First-principles data

With DFT (PBEsol), we obtain for a neutral Ru antisite on the Ni site (Ru_Ni) in RuNiAl3 [I4mm] (25-atom supercell, referenced to the pure elements) an E_form of -0.21 eV. Calculations on RuCoSi2(001) surface [P21] (4.6 Å thick) with PET-OMat-S (machine-learned potential) yield a surface energy γ of 1.94 J m⁻². With DFT (PBEsol), we obtain for GaBP2 [P3m1] a cell length a of 3.488 angstrom and a unit cell dimension c of 5.911 angstrom. With PBE0@PBE, we obtain for ordered Al0.375In0.375Ga0.25P0.75As0.25 [P1] a computed band gap of 2.53 eV. With DFT (PBEsol), we obtain for MoFeCuMg(110) surface [P4mm] (5.6 Å thick) a mean density of states in a window of roughly ±0.2 eV centred on E_F of 1.099 states/eV per atom, a spin polarization ratio near the Fermi energy of -23.45 % and a maximum atom-resolved spin moment of 2.710 μB. Calculations on the (11-20) surface of In4AlP3As2 [R3m] (6.2 Å film) with DFT (PBEsol) yield a conduction band minimum below the vacuum level of 4.70 eV. With PET-OMAD-S (machine-learned potential), we obtain for WSn2(0001) surface [P6222] (7.5 Å thick) a surface energy γ of 0.93 J m⁻². With HSEsol, we obtain for β-cristobalite silica [I-42d] a computed maximum bandgap in the neighbourhood of the Fermi energy of 7.499 eV and a computed energy separation between the highest filled and lowest empty states of 7.499 eV. Measurements on SiO2 (phase not stated) find a band gap of 9.0 eV (300 K). With MS2, we obtain for Ca2AsCl [P3m1] (remark: doubtful) a directionally averaged hole effective mass (harmonic mean) of 1.022 m0. Calculations on rutile germanium dioxide(110) surface [P42/mnm] (15.9 Å thick) with HSE06@PBE yield a computed band gap of 2.86 eV. Measurements on bulk GeO2 (rutile, P42/mnm) find a band gap of 4.68 eV (10 K, optical absorption). With PW91, we obtain for a (10-10)-oriented slab of CuNiTe2 (~7 Å thick, outermost Te replaced by Se) an electron work function of 5.14 eV. With DFT (r2SCAN), we obtain for a neutral vacant Al site (Vac_Al) in LiAg2Al [Fm-3m] (32-atom host supercell) a mean radial displacement of the defect's first coordination shell (positive outward) of -0.047 angstrom and a maximum atomic displacement in the host lattice of 0.047 angstrom. Calculations on the (010) surface of SnSi5 [Imm2] (5.9 Å film, hydrogen-capped) with HSE06@PBE yield a VBM depth below vacuum of 4.68 eV. Calculations on Cd at the Al position (Cd_Al) (site 2 of 2) in Al4Zr2C5 [R-3m] (x_Cd = 8.33%) with DFT (PBEsol) yield a mean density of states in a window of roughly ±0.4 eV centred on E_F of 0.189 states/eV per atom. With DFT (r2SCAN), we obtain for a neutral vacant Se site (Vac_Se) in KPt2Se3 [R-3m] (24-atom host supercell) a mean radial displacement of the defect's first coordination shell (positive outward) of -0.150 angstrom and a maximum atomic displacement in the host lattice of 0.456 angstrom. With DFT (PBEsol), we obtain for TiTaNb2N4 [P3m1] (with +1.5% equibiaxial strain applied parallel to (0001)) a mean density of states in a window of roughly ±0.4 eV centred on E_F of 0.317 states/eV per atom. Calculations on ordered InAl0.5Ga0.5O3 [Cm] with LAK yield an electron effective mass m* of 0.29 m0. Calculations on zinc-blende aluminum nitride(110) surface (9.3 Å thick) with PBEsol+D3 yield a conduction band minimum below the vacuum level of 3.13 eV. Experiment gives AlN (wurtzite, P63mc) an electron affinity of 1.9 eV (298 K). Calculations on ordered Ga0.5Al0.5N(11-20) surface [P3m1] (6.3 Å thick) with HSE06@PBE yield a conduction band minimum below the vacuum level of 3.20 eV. Calculations on ordered Cd0.6Hg0.4S0.2Te0.8 [Cm] with PET-MAD-S 1.6 (machine-learned potential) yield a volume per atom of 33.2 Å3/atom. Calculations on Hf2TiSiO8 [Imm2] with DFT (PBEsol) yield a volume per atom of 10.7 Å3/atom. Calculations on the (110) surface of AuIn4 [Ccce] (8.5 Å film) with DFT (PBEsol) yield a surface energy γ of 0.62 J m⁻². With AM05, we obtain for a neutral vacant Ca site (Vac_Ca) (site 2 of 2) in Ca3PbF8 [P4/mmm] (24-atom host supercell) a computed maximum bandgap in the neighbourhood of the Fermi energy of 3.052 eV and a computed energy separation between the highest filled and lowest empty states of 0.751 eV. With PET-MAD-S 1.6+D3(BJ) (machine-learned potential), we obtain for ordered Cd0.5Mg0.25Zn0.25Te [I-4] a G_H of 15.41 GPa, a VRH Young's modulus of 41.15 GPa, a max. Γ phonon freq. (computed cell) of 266.1 cm-1, an energy of mixing ΔE_mix (reference states: CdZnTe2 and CdMgTe2, both in space group I-42d) of 1.700 meV/atom, an isotropic Poisson ratio (VRH) of 0.335 and a polycrystalline P-wave velocity of 3.428 km s⁻¹.